DFT results

rhombohedral Bi2ScAlO6 (R3, rhombohedral) | r2SCAN | electron effective mass m*: 0.55 mₑ
orthorhombic TiIrGe (Pnma, orthorhombic) | r²SCAN+SOC | density of states N(E) averaged over approximately EF ± 0.4 eV: 0.645 states/eV per atom
monoclinic CuCdGaS3(010) (Cm, monoclinic), 5.7 Å thick layer | HSE06 | electron affinity (EA): 3.6 eV
tetragonal HfZrTa2Ge2 (I4mm, tetragonal), W substitutional on Ta (W_Ta), 1/10 substitution | r²SCAN+SOC (remark: doubtful: it includes the strain energy of another functional's geometry) | substitution energy E_sub: 0.4 eV
tetragonal V4SiSb2 (I4/mcm, tetragonal) | r2SCAN | cell volume per atom: 16 A^3/atom
rhombohedral CaMn2SnO6 (R3, rhombohedral), Cd substitutional on Mn (Cd_Mn) (site 2 of 2), 1/8 substitution | PBEsol | total spin moment per cell: 27 Bohr magnetons | largest atomic spin magnetic moment: 3.857 Bohr magnetons
orthorhombic CsCuZrSe3 (Cmcm, orthorhombic), Br substitutional on Se (Br_Se) (6-fold site), 1/18 substitution | r²SCAN+rVV10 (remark: doubtful: it includes the strain energy of another functional's geometry) | substitution energy E_sub: -0.1 eV
rhombohedral ScIn2Se4 (R-3m, rhombohedral), isolated sheet, 2L | LDA | cleavage energy Ecl: 0.3 J/m²
monoclinic Ba2LaNbO6 (C2/m, monoclinic), Sn substitutional on Nb (Sn_Nb), 16.7% Sn-doped | r2SCAN | lattice parameter along the a axis: 10.54 Å | unit-cell parameter b: 6.100 Å | lattice parameter c: 6.179 Å | doped-site bond distance d_avg, averaged over the 6 nearest neighbours: 2.076 Å | relative change in volume per atom: 0.469 %
monoclinic InGaAl6Sb8 (Cm, monoclinic) | PET-OMAD-S (machine-learned potential) | B0: 51 GPa
gamma-TeO2 | r²SCAN+D4 | cell volume per atom: 15 A^3/atom; vs measured: volume = 15.23 Å³/atom (diffraction)
monoclinic Sr2Pt2In(010) (C2/c, monoclinic), 5.9 Å thick layer | r2SCAN | average nearest-neighbor distance: 2.756 Å | extent of the slab's atomic coordinates along the surface normal: 4.681 Å | shortest nearest-neighbor distance: 2.616 Å
Ca2RhZn3, film, in (10-10) orientation,, ca. 9 Å thick, in the ordered crystal's own setting, outermost Ca sites occupied by Sr | HSE06 | density of states N(E) averaged over approximately EF ± 0.2 eV: 0.448 states/eV per atom
tetragonal Ti4Mo2CoNi (I4/mmm, tetragonal) | SevenNet-l3i5 (machine-learned potential) | formation energy from the elements: -0.4 eV atom⁻¹
Y2VIr3 (R-3m), neutral Ir vacancy, 24-atom cell | r²SCAN+SOC | density of states N(E) averaged over approximately EF ± 0.4 eV: 0.595 states/eV per atom
HgGa2Se2, film, in (010) orientation,, approximately 9 Å in thickness, {11-20}-oriented in the parent hexagonal frame, tellurium in place of the outermost selenium | sX-LDA | ionization energy: 5.0 eV
tetragonal Zr2RuZn (P4/mmm, tetragonal) | HSE06 | density of states N(E) averaged over approximately EF ± 0.2 eV: 0.240 states/eV per atom
orthorhombic SrCa2Ir(001) (Cmcm, orthorhombic), 4.6 Å thick layer | HSE06 (remark: doubtful: it includes the strain energy of another functional's geometry) | surface formation energy: 0.5 J/m²
tetragonal CaTi2Ga4 (I4/mmm, tetragonal) | SOGGA | density of states N(E) averaged over approximately EF ± 0.4 eV: 0.790 states/eV per atom
tetragonal Ba2Au3Zn4Ge (P-4m2, tetragonal), neutral Au-on-Zn antisite defect (Au_Zn) (site 1 of 3), 30-atom cell, μi = μi(pure element) | PET-MAD-S 1.6 (machine-learned potential) | formation energy: 0.0 eV
Ti3Ir2Si3 (Cmcm), neutral Ti vacancy (10-fold site), 48-atom cell, from the pure elements | r²SCAN+SOC (remark: doubtful: it includes the strain energy of another functional's geometry) | formation energy: 3.2 eV
tetragonal Ti3Zn2Ga(110) (P4/mmm, tetragonal), 7.9 Å thick layer | HSE06 | workfunction: 4.0 eV
cubic BaMoO3 | AM05 | density of states N(E) averaged over approximately EF ± 0.4 eV: 0.382 states/eV per atom
monoclinic Ba2SiS4 (P21/m, monoclinic), neutral Li in an interstitial position (Li_i), 28-atom simulation cell | r2SCAN | maximum atomic displacement in the host lattice: 0.322 Å
rhombohedral MgCd2HgTe4(11-20) (R3m, rhombohedral), 6.9 Å thick layer | PBEsol | ionization energy: 5.2 eV
orthorhombic La2PtNiZn4 (Amm2, orthorhombic) | PBEsol | cell volume per atom: 19 A^3/atom
trigonal KNaPH (P3m1, trigonal) | PBEsol | Hill shear modulus: 9.55 GPa | VRH-averaged elastic modulus E: 24.45 GPa | elastic stiffness c11: 46.59 GPa | elastic stiffness c12: 19.15 GPa | elastic stiffness c13: 4.10 GPa | elastic stiffness c33: 29.03 GPa
Al6BAs7 (R3m), Ga substituting for B, 1 in 4 | PET-OMat-S (machine-learned potential) | substitution energy E_sub: -2.3 eV
orthorhombic perovskite ScAlO3, Br substitutional on O (Br_O) (site 1 of 2), 1/24 substitution | SOGGA11 (remark: doubtful: the cell, or its vacuum, may be too small for this result) | largest atomic spin magnetic moment: 0.382 Bohr magnetons
SrPd2Bi2 (P-1), neutral Pd interstitial, 30-atom cell | r2SCAN | maximum atomic displacement in the host lattice: 0.388 Å
tetragonal TiRuIrSn (I-4m2, tetragonal) | r²SCAN-L | density of states N(E) averaged over approximately EF ± 0.4 eV: 0.359 states/eV per atom
monoclinic CaBiS2Cl (C2/m, monoclinic) | r2SCAN | directionally averaged hole effective mass (harmonic mean): 1.862 mₑ